Calculated properties

Q: What does PBEsol give for BaSi2 in P63mc?
A: The electronic density of states near the Fermi level (within about 0.2 eV) is 0.207 states/eV per atom, the Drude plasma frequency for light polarized in the basal plane is 1.912 eV, the bare c-axis plasma frequency ω_p,c is 1.891 eV, the direction-averaged ρλ is 61.73 10⁻¹⁶ Ω m², the ρλ perpendicular to the c-axis is 62.28 10⁻¹⁶ Ω m² and the ρλ along the c-axis is 60.66 10⁻¹⁶ Ω m².

Q: What does mBEEF give for Zr3MgN in Pm-3m?
A: The electronic density of states near the Fermi level (within about 0.2 eV) is 0.440 states/eV per atom.

Q: What does LDA give for VP (vanadium phosphide) in P-6m2?
A: The electronic density of states near the Fermi level (within about 0.2 eV) is 0.340 states/eV per atom and the average v_F is 2.780 10⁵ m/s.

Q: What does HSE06 give for TiV2 in I4/mmm?
A: The electronic density of states near the Fermi level (within about 0.2 eV) is 0.887 states/eV per atom, the average v_F is 3.454 10⁵ m/s, the G_VRH is 49.00 GPa, the E_Hill is 133.5 GPa, the elastic stiffness constant C11 is 273.6 GPa and the elastic stiffness constant C12 is 90.07 GPa.

Q: What does r2SCAN give for AlSrSi in I41md?
A: The electronic density of states near the Fermi level (within about 0.2 eV) is 0.395 states/eV per atom, the Drude ħω_p (rms average over x, y and z) is 3.770 eV, the Drude plasma frequency for light polarized in the basal plane is 3.969 eV, the bare c-axis plasma frequency ω_p,c is 3.337 eV, the direction-averaged ρλ is 19.98 10⁻¹⁶ Ω m² and the ρλ perpendicular to the c-axis is 18.66 10⁻¹⁶ Ω m².

As measured, unstrained SnCeMg (Pnma) has an ordered moment of 1.45 μB (for Ce, 2 K, neutron powder diffraction).
Task: estimate the r2SCAN result for SnCeMg in I4/mmm (+3% biaxial strain in the (100) plane, other dimensions held).
Answer: electronic density of states near the Fermi level (within about 0.2 eV) 0.422 states/eV per atom, near-E_F spin polarization 33.79 %, largest local magnetic moment (spin contribution) 1.066 Bohr magnetons, E_strained − E_unstrained 17.66 meV atom⁻¹ and avg. in-plane stress (+ = tension) 3.152 GPa

Q: What does r2SCAN+rVV10 give for W3FeV4 in Im-3m (+3.6% shear strain between [110] and [001])?
A: The electronic density of states near the Fermi level (within about 0.2 eV) is 0.473 states/eV per atom.

Task: estimate the revTPSS result for delafossite CoPdO2 in R-3m (+2.4% shear strain between [11-20] and [0001]).
Answer: electronic density of states near the Fermi level (within about 0.2 eV) 0.157 states/eV per atom and average v_F 5.372 10⁵ m/s

Q: What does LDA give for PtSrBaSi in R3m?
A: The electronic density of states near the Fermi level (within about 0.2 eV) is 0.765 states/eV per atom and the average v_F is 3.139 10⁵ m/s.

Task: estimate the PBEsol result for AgV3 in Cmmm.
Answer: electronic density of states near the Fermi level (within about 0.2 eV) 1.097 states/eV per atom, average v_F 2.760 10⁵ m/s, G_VRH 49.79 GPa, E_Hill 136.4 GPa, Voigt-Reuss-Hill Poisson ratio ν_VRH 0.370 and longitudinal sound velocity v_l (polycrystalline) 5.569 km/s

Task: estimate the PBEsol result for Al2ZnPtY in I4mm.
Answer: electronic density of states near the Fermi level (within about 0.2 eV) 0.492 states/eV per atom, G_VRH 38.69 GPa, E_Hill 103.5 GPa, elastic stiffness constant C11 141.3 GPa, elastic stiffness constant C12 74.92 GPa and elastic stiffness constant C13 93.74 GPa

Q: What does r2SCAN give for PtCoSi4 in P4/mmm (at 6 GPa)?
A: The electronic density of states near the Fermi level (within about 0.2 eV) is 0.207 states/eV per atom, the Drude ħω_p (rms average over x, y and z) is 5.157 eV, the Drude plasma frequency for light polarized in the basal plane is 5.350 eV, the bare c-axis plasma frequency ω_p,c is 4.747 eV, the direction-averaged ρλ is 16.39 10⁻¹⁶ Ω m² and the ρλ perpendicular to the c-axis is 15.86 10⁻¹⁶ Ω m².